Computed values

zinc sulfate (space group No. 216)
functional: PBEsol
formation energy: -1.43 eV per atom
experiment: ZnSO4 (Pnma): formation enthalpy = -983 kJ/mol (powder, standard thermochemical table)

Sn₂Cu₃Mn₃ (space group No. 187)
functional: MACE-MPA-0 (machine-learned potential)
formation energy: 0.07 eV per atom

In₃As₂Sb (space group No. 156)
functional: vdW-DF-cx
remark: doubtful: it includes the strain energy of another functional's geometry
formation energy: -0.14 eV per atom

PbSi3C4 (space group P-43m)
functional: PBE+D3(BJ)
remark: doubtful: it includes the strain energy of another functional's geometry
formation energy: 0.31 eV per atom

Co₆MoTi (space group No. 123)
functional: PBEsol
formation energy: -0.21 eV per atom

TaTi2VO8 (space group Pmmm)
functional: BLYP
remark: doubtful: it includes the strain energy of another functional's geometry
formation energy: -2.99 eV per atom

ZnScInO₄ (space group No. 160)
functional: SevenNet-l3i5 (machine-learned potential)
formation energy: -2.18 eV per atom

ordered Hf₀.₂₅Zr₀.₇₅O₂ (space group No. 12)
functional: PBE
formation energy: -3.41 eV per atom

Ga₄N₃P (space group No. 156)
functional: PBEsol
formation energy: -0.38 eV per atom

ordered Hf₀.₅Zr₀.₅N (space group No. 187)
functional: SevenNet-0 (machine-learned potential)
formation energy: -1.72 eV per atom

TiHf₂C₃ (space group No. 164)
functional: SevenNet-l3i5 (machine-learned potential)
formation energy: -0.94 eV per atom

ordered K₀.₅Li₀.₅Ta₀.₅Nb₀.₅O₃ (space group No. 5)
functional: WC
remark: doubtful: it includes the strain energy of another functional's geometry
formation energy: -2.60 eV per atom

V₁₀BGe₆ (space group No. 162)
functional: PBE
formation energy: -0.43 eV per atom

WGeTi (space group No. 12)
functional: PBEsol
formation energy: -0.22 eV per atom

cubic germanium selenide
functional: PET-OMAD-S (machine-learned potential)
formation energy: -0.24 eV per atom
experiment: GeSe (Pnma): formation enthalpy = -50.3 kJ/mol (298.15 K, fluorine combustion calorimetry)

TaWS₂Se₂ (space group No. 156)
functional: rev-vdW-DF2
formation energy: -0.86 eV per atom